Simulation summary

* EuMnSb₂ (space group I4/mmm): PW91 (remark: not the ground state; doubtful) near-Fermi-level density of states (DOS, window half-width ≈ 0.2 eV) 1.007 states/eV per atom, spin polarization near the Fermi level 29.28 %
* Ca₂FeTl₂O₆ (space group Cmce): PBE+U formation energy from the elements -2.0 eV/atom
* InGaAl₅As₇ (space group Cm), +2% [010] uniaxial strain: GGA-PBE mh* (harmonic average over directions) 0.170 mₑ, strain energy 2.836 meV atom⁻¹, tension-positive uniaxial stress 1.872 GPa
* Sn₂Si₄C₃Ge₃ (space group Cm), biaxially strained by -2.4% in the (010) plane: SCAN near-Fermi-level density of states (DOS, window half-width ≈ 0.4 eV) 0.090 states/eV per atom
* cubic perovskite potassium metatantalate: GGA-PBEsol conduction-band effective mass 0.40 mₑ; vs experiment: electron mass 0.8 m_e (perovskite, density-of-states, Seebeck coefficient)
* CaMnSnO4 (space group Imma): GGA-PBE maximum site-projected spin moment 4.434 μB
* rock-salt TiC (space group Fm-3m): GGA-PBEsol B0 271 GPa; vs experiment: bulk modulus 240 GPa
* Ge₂BiSbTe₅ (space group P1), P1 atomic arrangement with 44% mixed pairs: PET-OMat-S (machine-learned potential) energy difference ΔE with respect to the Cm ordered configuration -1.522 meV atom⁻¹
* TaCrC₂ (space group P4/mmm), with the lattice vectors of TaMoC₂: GGA-PBE average nearest-neighbor distance 2.212 Å, mean distance d_avg of the 6 nearest atoms from the Cr site 2.212 Å
* SrWO4 (space group I41/amd): GGA-PBE elastic constant C33 130.4 GPa, elastic constant C44 21.48 GPa, Poisson's ratio (Voigt–Reuss–Hill average) 0.334, polycrystalline longitudinal elastic wave velocity vl 4.082 km/s, S-wave velocity of the polycrystalline material 2.036 km/s, Debye temperature derived from elastic moduli 262.3 K
* In₃Ga₂AlSb₆ (space group P3m1), P3m1 atomic arrangement with 25% mixed pairs: MACE-MPA-0 (machine-learned potential) isotropic shear modulus μ (Hill approximation) 20.71 GPa, Young's modulus (Voigt–Reuss–Hill average) 53.76 GPa, elastic constant C11 77.32 GPa, elastic constant C12 29.78 GPa, elastic constant C13 25.01 GPa, elastic constant C33 85.43 GPa
* ZrTiSiGe (space group Pmm2): r²SCAN formation energy from the elements -0.5 eV/atom
* SbFeO₂F₂ (space group C2/c), biaxially strained by -1% in the (100) plane: SevenNet-0 (machine-learned potential) strain energy 0.975 meV atom⁻¹, ⟨σ∥⟩ (tension positive) -1.136 GPa
* CaCO₃ (calcium carbonate) (space group Pnma), biaxially strained by +0.8% in the (001) plane: r²SCAN volume per atom 13 Å³/atom; vs experiment: unstrained CaCO3 (Pnma): volume 12.53 Å³/atom (diffraction)
* Ga₂ScN₃ (space group P6₃mc): GGA-PBE Debye temperature derived from elastic moduli 531.9 K
* HgCd5Se2Te4 (space group P3m1), on the lattice of HgZn5Se2Te4: HSE computed VBM–CBM gap 0.8 eV
* BaFe₂P₂I₂ (space group Immm), magnetic ordering: ferromagnetic: DFT-LDA near-Fermi-level density of states (DOS, window half-width ≈ 0.4 eV) 0.609 states/eV per atom, spin polarization near the Fermi level -17.02 %, maximum site-projected spin moment 1.113 μB
* Pb2FeH6 (space group Fm-3m): GGA-PBE formation energy from the elements 0.2 eV/atom
* CoTa₂ (space group Fm3̄m), with the lattice vectors of CoCu₂: GGA-PBEsol (remark: without LO-TO splitting) highest phonon wavenumber at q = 0 (without LO–TO splitting) 319 cm^-1
* InS (indium(II) sulfide) (space group R3m): PET-OMAD-S+D3(BJ) (machine-learned potential) formation energy from the elements -0.6 eV/atom; vs experiment: InS (Pnnm): formation enthalpy -140.6 kJ/mol (298 K)
* WHfS₂Se₂ (space group P3m1): vdW-DF-cx near-Fermi-level density of states (DOS, window half-width ≈ 0.2 eV) 0.174 states/eV per atom
* Nb₂Se₃Te (space group P3m1), under 4 GPa: DFT-LDA near-Fermi-level density of states (DOS, window half-width ≈ 0.2 eV) 0.983 states/eV per atom
* Cu2NiF5 (space group C2/c): PBE+U volume per atom 12 Å³/atom
* Cr₄Mn₃AgO₁₂ (space group Im3̄): r²SCAN magnetic moment 1.1 μ_B/atom
* Fe₂Ru₂Ni (space group I4mm): GGA-PBEsol ρ_calc 10.38 g/cc, average nearest-neighbor distance 2.521 Å, unit-cell edge length a 2.589 Å, c 17.78 Å, mean distance d_avg of the 14 nearest atoms from the Ru site 2.738 Å
* ZrSi5N8 (space group I-4): PET-OMat-S (machine-learned potential) lowest zone-centre optic mode frequency (negative when imaginary) 97.23 cm^-1
* Cd₂HgS₃ (space group P3m1), biaxially strained by +1% in the (0001) plane: Stillinger-Weber (force field) strain energy 1.962 meV atom⁻¹, ⟨σ∥⟩ (tension positive) 1.255 GPa
* NbPI (space group P-6m2), +1.5% biaxial strain in the (0001) plane: PBE+D3(BJ) near-Fermi-level density of states (DOS, window half-width ≈ 0.2 eV) 1.086 states/eV per atom, strain energy 2.275 meV atom⁻¹, ⟨σ∥⟩ (tension positive) 0.611 GPa
* rhombohedral tetraaluminium tricarbide, (0001) biaxial strain, ε∥ = +4.5%, ε⊥ = 0: PET-MAD-S 1.6+D3(BJ) (machine-learned potential) lowest zone-centre optic mode frequency (negative when imaginary) 174.5 cm^-1
* Au2AlPbO4 (space group P-6m2), +1% biaxial strain in the (0001) plane: PET-OMat-S (machine-learned potential) volume per atom 14 Å³/atom
* CdZnAl₄O₈ (space group F4̄3m): DFT-LDA (remark: doubtful) mh* (harmonic average over directions) 0.871 mₑ
* Hf₃Si₃N₈ (space group R3), +1.5% [0001] uniaxial strain: GGA-PBE conduction-band effective mass 0.91 mₑ